Computed values

Formula	Symmetry	System	Theory	Remark	Result	measured
Tl₂N₂O₃S₃	#6	lattice parameters set to Cs₂N₂O₃S₃ values	DFT-PBEsol	-	average nearest-neighbor distance 1.702 angstrom; mean first-shell distance at the Tl site 3.587 angstrom	-
ordered Ga₀.₇₅Al₀.₂₅	#139	under an applied pressure of 8 GPa	DFT (LDA)	-	density of states N(E) averaged over approximately E_F ± 0.2 eV 0.377 states/eV per atom; average Fermi velocity 15.08 10⁵ m/s	-
CaZn₆O₇	#44	-	rigid-ion Morse (force field)	-	K_0 133 GPa	-
ordered Hf₀.₅Zr₀.₅S₂	#10	biaxially strained by +2% in the (100) plane	PBE+D3(BJ)	-	computed electronic band gap 0.82 eV	-
MnCoNi₆	#123	-	DFT-PBEsol	without LO-TO splitting	top zone-centre optical mode 291 1/cm	-
Sc₅AlN₆	#157	-	DFT-PBE	-	m_e* 0.48 m₀	-
La₂Sb	#139	-	DFT-PBE	-	cell volume per atom 32.9 Å³/atom	volume 32.32 Å³/atom (diffraction)
TiSn₂	#140	lattice parameters set to MnSn₂ values	DFT-PBEsol	-	density of states N(E) averaged over approximately E_F ± 0.2 eV 0.823 states/eV per atom	-
ordered NbAs₀.₅P₀.₅	#7	-1.5% axial strain in the [100] direction	DFT-PBEsol	-	cell volume per atom 16.2 Å³/atom	-
ordered In₀.₄Ga₀.₆P₀.₂Sb₀.₈	#160	biaxially strained by -1% in the (101̄0) plane	DFT-PBE	-	computed electronic band gap 0.00 eV	-
CsCl-type cesium iodide	-	biaxially strained by -2.4% in the (110) plane	GW (G₀W₀@LDA)	-	computed smallest direct gap 5.589 eV	unstrained CsI (Pm-3m): band gap 6.2 eV
Ba2LaCu3O7	Pmmm	-2% biaxial strain in the (001) plane	WC	-	density of states N(E) averaged over approximately E_F ± 0.4 eV 0.449 states/eV per atom	-
rock-salt NaCl	-	-	HSE06@PBE	-	computed smallest direct gap 6.495 eV	band gap 9.1 eV
MoRe₆Co	#187	biaxially strained by +2% in the (112̄0) plane	DFT-PBEsol	-	elastic strain energy 20.43 meV per atom; mean in-plane stress σ_∥ (positive = tensile) 11.20 GPa	-
ordered Ge₁.₅Si₁.₅N₄	#174	+1.5% (0001) biaxial strain, out-of-plane dimension fixed	DFT-PBE	-	computed smallest direct gap 2.616 eV	-
Cu (copper)	#225	-	revPBE	-	elastic stiffness coefficient c44 73.40 GPa; Poisson's ratio (Hill) 0.333; isotropic aggregate V_P 4.711 km/s; S-wave velocity of the polycrystalline material 2.355 km/s; Debye temperature from elastic constants 340.7 K	C44 75.4 GPa (at room temperature, by averaging published measurements, on single crystals), Poisson's ratio 0.34 (fcc, 293 K), longitudinal speed of sound 4.76 km/s (polycrystal, 295 K), transverse speed of sound 2320 m/s, or 2.32 km/s (A1 (fcc)), Debye temperature 343 K (compiled low-temperature limit)
ideal β-cristobalite GeO2	Fd-3m	at 1.5 GPa	DFT-PBE	doubtful	hole conductivity effective mass (directional harmonic mean) 1.953 m₀	-
ordered K₀.₈Na₀.₂Cl	#166	biaxially strained by +1.2% in the (0001) plane	DFT-PBE	-	a-axis lattice constant 4.459 angstrom; c 53.72 angstrom; ρ 1.921 g/cc; average nearest-neighbor distance 3.119 angstrom; shortest K–X distance (X in the first shell) 3.176 angstrom; maximum distance from K to its first-shell neighbors 3.177 angstrom	-
AgGeF₆	#2	-	WC	-	G_VRH 17.40 GPa; Young's modulus (Voigt–Reuss–Hill average) 46.29 GPa; Poisson's ratio (Hill) 0.330; isotropic aggregate V_P 3.752 km/s; S-wave velocity of the polycrystalline material 1.891 km/s; Debye temperature from elastic constants 271.6 K	-
Ta₂WC₃	#164	-	DFT-r2SCAN	-	cell volume per atom 10.9 Å³/atom	-
W₃CrO₁₂	#47	-	DFT-PBE	-	ρ 6.082 g/cc; average nearest-neighbor distance 1.878 angstrom; a-axis lattice constant 3.804 angstrom; unit cell dimension b 5.342 angstrom; c 10.69 angstrom; average Cr-site bond length (6 nearest neighbors) 1.844 angstrom	-
hafnium indium carbide MAX phase	#194	biaxially strained by +4.5% in the (0001) plane	DFT-PBE	-	cell volume per atom 19.0 Å³/atom	-
Cu2NiSn	Cmcm	+0.5% biaxial strain in the (001) plane	PET-OMat-S (machine-learned potential)	-	cell volume per atom 13.9 Å³/atom	unstrained Cu2NiSn (Fm-3m): volume 13.26 Å³/atom (diffraction)
ordered Ga₀.₇₅Al₀.₂₅P	#156	lattice parameters set to Ga₃AlAs₄ values	PBEsol+D3	-	hole conductivity effective mass (directional harmonic mean) 0.214 m₀	-
WMo5C6	Amm2	-	DFT-PBEsol	-	formation energy -0.23 eV/atom	-
RbNaBeF₄	#173	-	DFT-r2SCAN	-	m_e* 0.62 m₀	-
MoSeTe	-	2D sheet	DFT-PBEsol	without LO-TO splitting	top zone-centre optical mode 327 1/cm	-
ordered Na₀.₅Li₀.₅Sn₂As₂	#10	biaxially strained by +0.8% in the (001) plane	DFT-r2SCAN	-	density of states N(E) averaged over approximately E_F ± 0.2 eV 0.289 states/eV per atom; elastic strain energy 1.186 meV per atom; mean in-plane stress σ_∥ (positive = tensile) 0.862 GPa	-
ScCoTe	#129	-	DFT-PBEsol	-	cell volume per atom 19.7 Å³/atom	-
TlGaSeTe	#187	-	PBE+D3(BJ)	-	K_0 26 GPa	-
NiAuSi₄	#123	under an applied pressure of 6 GPa	PBE+SOC	-	computed electronic band gap 0.00 eV	-
FeCoMnNi	#47	lattice parameters set to FeCoPtNi values	DFT-PBE	-	computed electronic band gap 0.00 eV	-